## HfPd (space group P4/nmm, #129)
DFT (PBEsol) results
mean density of states in a window of roughly ±0.2 eV centred on E<sub>F</sub>: 0.825 states/eV per atom

## NbS<sub>2</sub> (niobium(IV) sulfide) (space group R-3m, #166), under 1 GPa
HSE06+D3(BJ) results
theoretical electronic band gap: 0.0 eV
observed: NbS2 (phase not stated) at ambient pressure: band gap 0 eV (a metal, no gap)

## WC-type ruthenium monoboride
PET-OMAD-S (machine-learned potential) results
K<sub>0</sub>: 303 GPa
observed: bulk modulus 261 GPa (powder)

## NbMoPtAl<sub>5</sub> (space group Pmm2, #25)
DFT (PBEsol) results
formation energy per atom: -0.5 eV per atom

## In<sub>3</sub>Al<sub>2</sub>AsSb<sub>4</sub> (space group R3m, #160), under 1 GPa
hybrid DFT (HSE06) results
theoretical electronic band gap: 0.4 eV

## chalcopyrite MgSiN2 (space group I-42d), at 10 GPa
PET-MAD-S 1.6+D3(BJ) (machine-learned potential) results
remark: without LO-TO splitting
highest phonon wavenumber at q = 0 (without LO–TO splitting): 938 cm⁻¹
observed: MgSiN2 (wurtzite-derived orthorhombic, Pna21) at ambient pressure: highest zone-centre phonon 1026 cm⁻¹ (powder, Raman)

## Cs<sub>2</sub>Rb<sub>2</sub>OBr<sub>2</sub> (space group I4/mmm, #139)
DFT (PBEsol) results
average volume per atom: 38 Å^3/atom

## InGa<sub>3</sub>NAs<sub>3</sub> (space group Amm2, #38)
SevenNet-0 (machine-learned potential) results
remark: without LO-TO splitting
highest phonon wavenumber at q = 0 (without LO–TO splitting): 369 cm⁻¹

## GaAl<sub>3</sub>P<sub>2</sub>Sb<sub>2</sub> (space group P-4m2, #115), under uniaxial strain of +1% in the [001] direction
r2SCAN+D4+SOC results
average volume per atom: 24 Å^3/atom

## HfSiC<sub>2</sub> (space group Pmc2<sub>1</sub>, #26), -2.4% equibiaxial strain in (001)
DFT (PBEsol) results
remark: without LO-TO splitting
highest phonon wavenumber at q = 0 (without LO–TO splitting): 862 cm⁻¹

## MgAl<sub>2</sub>Se<sub>4</sub> (space group I-4, #82)
hybrid DFT (HSE06) results
average volume per atom: 26 Å^3/atom

## ordered Al<sub>2</sub>Se<sub>1.5</sub>S<sub>1.5</sub> (space group Cm, #8)
HSE06+D3(BJ) results
remark: without LO-TO splitting
highest phonon wavenumber at q = 0 (without LO–TO splitting): 525 cm⁻¹